As measured, LiAlSe2 (Pna21) has a band gap of 3.6 eV (powder, optical band gap). HSE06 predicts that LiAlSe2 (R-3m) has a calculated lowest direct band-gap energy E<sub>dir</sub> of 2.878 eV. LDA gives CsLiO (P4/nmm) a lowest optical phonon frequency at Γ (imaginary shown as negative) of 47.64 1/cm. HSE06 predicts that MgScCu2 (Fm-3m) has a c<sub>44</sub> of 46.86 GPa, a ν<sub>H</sub> of 0.302, a longitudinal wave speed c<sub>L</sub> in a polycrystal of 5.059 km/s, a speed of sound (shear waves, polycrystal) of 2.693 km/s and a θ<sub>D</sub> from elastic constants of 352.1 K. LDA (VWN) gives LaLuNi6Cu4 (P6/mmm) a D(E) averaged from about 0.4 eV below to about 0.4 eV above E<sub>F</sub> of 0.776 states/eV per atom. r²SCAN+rVV10 predicts that Ba2CoAuN (P4/mmm) (at 1.5 GPa) has a D(E) averaged from about 0.2 eV below to about 0.2 eV above E<sub>F</sub> of 0.426 states/eV per atom. r2SCAN gives CaPdP (P63/mmc) a D(E) averaged from about 0.2 eV below to about 0.2 eV above E<sub>F</sub> of 0.570 states/eV per atom, a direction-averaged ω<sub>p</sub> of 5.226 eV, a basal-plane Drude plasma energy ħω_p of 6.303 eV, a ħω_p,c of 1.571 eV, a bulk resistivity × MFP, directional mean of 13.84 10⁻¹⁶ Ω m² and a ρ<sub>0λ</sub> within the basal plane of 10.19 10⁻¹⁶ Ω m². Experimentally, unstrained BN (hexagonal, AA' stacking, P63/mmc) has a highest zone-centre phonon of 1367 cm⁻¹ (infrared spectroscopy). PBEsol gives w-BN (P63mc) (+2.25% shear strain between [11-20] and [1-100]) (remark: without LO-TO splitting) a highest Γ-point phonon frequency of 1118 1/cm. evGW@r²SCAN gives orthorhombic Ga<sub>4</sub>AlP<sub>3</sub>As<sub>2</sub> (Imm2) a calculated lowest direct band-gap energy E<sub>dir</sub> of 2.137 eV. PET-OMAD-S (machine-learned potential) gives orthorhombic Pb<sub>3</sub>CdSeTe<sub>3</sub> (Amm2) a mean atomic volume of 31.4 Å³ per atom. HSE06 predicts that tetragonal CdZn<sub>3</sub>Te<sub>4</sub> (P-4m2) has a calculated lowest direct band-gap energy E<sub>dir</sub> of 1.908 eV. r2SCAN gives tetragonal PtRhCu<sub>6</sub> (P4/mmm) a ρ<sub>calc</sub> of 11.45 g cm⁻³, an avg. NN distance r<sub>NN</sub> of 2.583 Å, a lattice constant a of 3.669 Å, a lattice parameter c of 7.322 Å and a mean distance between the rhodium site and the 12 closest atoms of 2.584 Å. LDA gives monoclinic Ga<sub>2</sub>Al<sub>3</sub>P<sub>5</sub> (C2) a calculated electronic band gap of 1.48 eV. PBEsol gives orthorhombic VPd<sub>2</sub> (Immm) (-2.4% uniaxial strain parallel to [001]) a D(E) averaged from about 0.2 eV below to about 0.2 eV above E<sub>F</sub> of 0.819 states/eV per atom, a mean Fermi velocity ⟨v<sub>F</sub>⟩ of 4.094 10⁵ m/s, a strain energy of 5.892 meV atom⁻¹ and a uniaxial stress (tension positive) of -5.885 GPa. Experimentally, MgGeO3 (Pbca) has an optical gap of 5.68 eV (polycrystal, 295 K, diffuse reflectance). TM gives MgGeO<sub>3</sub> ilmenite a calculated electronic band gap of 4.06 eV. vdW-DF2 predicts that tetragonal Li<sub>2</sub>ZnSiS<sub>4</sub> (I-42m) has a lowest optical phonon frequency at Γ (imaginary shown as negative) of 108.3 1/cm. PBEsol gives Mo3Si4 (I4/mmm) a calculated electronic band gap of 0.00 eV. In the lab, unstrained BaSi2 (orthorhombic BaSi2 type, Pnma) shows a band gap of 1.3 eV (300 K, indirect). HSE06 gives trigonal BaSi<sub>2</sub> (-2.25% (11-20) biaxial strain, out-of-plane dimension fixed) a calculated electronic band gap of 0.00 eV. revM11 predicts that trigonal Cd<sub>2</sub>Hg<sub>2</sub>STe<sub>3</sub> (P3m1) has a calculated lowest direct band-gap energy E<sub>dir</sub> of 3.957 eV. LDA gives rhombohedral In<sub>3</sub>Ga<sub>2</sub>Al<sub>2</sub>As<sub>7</sub> (R3m) (remark: doubtful: it includes the strain energy of another functional's geometry) a formation energy per atom of -0.31 eV atom⁻¹. PBEsol gives CsSnH (Ama2) a bulk modulus of 13 GPa. r2SCAN predicts that tetragonal Zn<sub>2</sub>GeTe<sub>4</sub> (I-42m) (+0.75% uniaxial strain parallel to [100]) has a mean atomic volume of 31.1 Å³ per atom. PBEsol predicts that tetragonal KMg<sub>4</sub>Bi<sub>3</sub> (P4/mmm) has a direction-averaged hole mass m<sub>h</sub> (harmonic mean) of 0.298 mₑ, a G<sub>VRH</sub> of 6.01 GPa, a VRH Young's modulus of 16.55 GPa, a c<sub>11</sub> of 55.37 GPa and a c<sub>12</sub> of 8.58 GPa. HSE06 gives Mn2FeSn (F-43m) (remark: without LO-TO splitting) a highest Γ-point phonon frequency of 197 1/cm. PBEsol gives monoclinic Cu<sub>2</sub>ZnSiSeSTe<sub>2</sub> (Cm) a lowest optical phonon frequency at Γ (imaginary shown as negative) of 54.66 1/cm. PBEsol gives cubic Ca<sub>5</sub>Mg<sub>3</sub>Si<sub>4</sub> (P-43m) a birefringence Δn (n<sub>e</sub> − n<sub>o</sub>) of 0.000. PBEsol predicts that rhombohedral CsRhS<sub>2</sub> (R-3m) has a lowest optical phonon frequency at Γ (imaginary shown as negative) of 69.07 1/cm. r2SCAN predicts that orthorhombic B<sub>5</sub>PAs<sub>2</sub>Sb<sub>2</sub> (Imm2) has a direction-averaged hole mass m<sub>h</sub> (harmonic mean) of 0.222 mₑ. SCAN+rVV10 gives Pt5Rh (P-62m) a formation energy per atom of 0.05 eV atom⁻¹. PET-MAD-S 1.6 (machine-learned potential) gives hexagonal Ti<sub>4</sub>RuAlN<sub>2</sub> (P-6m2) a c<sub>44</sub> of 71.83 GPa and a ν<sub>H</sub> of 0.260. DD-PBE0 predicts that orthorhombic MoWTe<sub>4</sub> (Pmm2) has a calculated electronic band gap of 1.36 eV. r2SCAN gives TiRuAu2 (P4/mmm) a mean atomic volume of 15.7 Å³ per atom. HSE06 predicts that tetragonal FeGa<sub>2</sub>Te<sub>4</sub> (P-42m) (-3.6% strain along [001], no Poisson relaxation) (remark: not the ground state) has a maximum atom-resolved spin moment of 3.588 Bohr magnetons, a strain energy of 6.414 meV atom⁻¹ and a uniaxial stress (tension positive) of -1.869 GPa.